First-principles data

- HAsOI2 (space group P-1): r2SCAN+D4 atomic volume 27.5 Å³/atom
- Tl3NbPo4 (space group I-43m): r2SCAN+rVV10 atomic volume 36.9 Å³/atom
- VTa4GeC4 (space group P3m1): r²SCAN atomic volume 11.9 Å³/atom
- scandium rhenium carbide Sc3ReC4 (space group Immm): PBE atomic volume 11.7 Å³/atom
- Cl2O·H2O (space group Imm2): r2SCAN+D4 atomic volume 19.4 Å³/atom
- Cs2SrCl4 (space group I4/mmm): HSEsol atomic volume 38.2 Å³/atom
- Li3AuS2 (space group Ibam): HSE06+D3 atomic volume 15.7 Å³/atom [measured: volume = 17.04 Å³/atom (153 K, diffraction)]
- Mn2OCl2 (space group Fddd): r2SCAN+U atomic volume 18.3 Å³/atom